We ran DFT-PBEsol on Ti₅RuAl₁₀ [P4mm] and found that its formation energy per atom is -0.45 eV per atom.

We ran DFT-HSE06 on ilmenite-type MnSnO₃ [R3̄] and found that its calculated band gap Eg is 2.36 eV.

When CaSn₂O₃ [P4/nmm] (using the PbSn₂O₃ cell parameters) is calculated with rev-vdW-DF2, the mean nearest-neighbor separation is 2.215 angstrom and the ⟨d⟩ from the Ca site to its 4 NNs is 2.183 angstrom.

When BP [P63/mmc] is calculated with GFN1-xTB (tight binding) (remark: doubtful: it relaxed to a cell whose proportions differ from the given one's by over 8%), the volume per atom is 10.7 Å^3/atom. Measurements on BP (F-43m) find a volume of 11.77 Å³/atom (diffraction).

When Pb3Ge3WO12 [R3] (+2% biaxial strain in the (0001) plane) is calculated with DFT-PBEsol, the εzz (z normal to the (0001) plane) is -1.437 %.

When ScGaO₃ [Pnma] (+0.75% strain applied along the [001] axis) is calculated with DFT-PBE, the unit-cell parameter a is 5.365 angstrom, the b is 7.597 angstrom, the c-axis lattice parameter is 5.093 angstrom, the mass per unit volume is 5.205 g cm⁻³, the mean nearest-neighbor separation is 2.007 angstrom and the smallest first-neighbour distance of gallium is 1.968 angstrom.

We ran DFT-PBEsol on RuNiSi₂ [P2₁] ((001) biaxial strain, ε = -1.2%) and found that its E_strained − E_unstrained is 4.283 meV/atom and its mean biaxial stress (tension positive) is -4.747 GPa.

We ran DFT-PBE on Ta₂NbCN₂ [Amm2] and found that its formation energy per atom is -0.88 eV per atom.

We ran DFT-r2SCAN on GaB₂N₂P [P3m1] and found that its formation energy per atom is -0.38 eV per atom.

When GeSi5 [P3m1] (+1.5% biaxial strain in the (0001) plane) is calculated with Tersoff (force field), the volume per atom is 20.9 Å^3/atom.

When ordered W₀.₅Mo₀.₅ [Cmme] is calculated with vdW-DF-cx, the volume per atom is 15.7 Å^3/atom.

We ran B3LYP on ordered GeSe₀.₅Te₀.₅ [R3̄m] and found that its calculated band gap Eg is 1.13 eV.

When ordered W₀.₅Mo₀.₅O₃ [Pmm2] (+1.5% strain applied along the [001] axis) is calculated with HSE06@PBE, the calculated Eg (direct) is 2.309 eV.

We ran HSE06@PBE on InGa3Te4 [P3m1] (+1% uniaxial strain along [1-100]) and found that its calculated Eg (direct) is 0.714 eV.

When InN is calculated with DFT-PBEsol, the unit-cell parameter a is 3.539 angstrom, the c-axis lattice parameter is 5.716 angstrom, the mass per unit volume is 6.901 g cm⁻³, the mean nearest-neighbor separation is 2.157 angstrom and the shortest distance between indium and a neighbouring atom is 2.157 angstrom. In the lab, it shows a = 3.53, c = 5.69 Å and a density of 6.88 g/cm³ (hexagonal, 298 K).

We ran PET-OMat-S+D3(BJ) (machine-learned potential) on Se [P3₁21] ((0001) biaxial strain, ε = +2.4%) (remark: without LO-TO splitting) and found that its highest-frequency Γ mode without LO–TO splitting is 211 cm⁻¹. Measurements on unstrained Se (trigonal, P3121) find a highest zone-centre phonon of 233 cm⁻¹ (vibrational spectroscopy).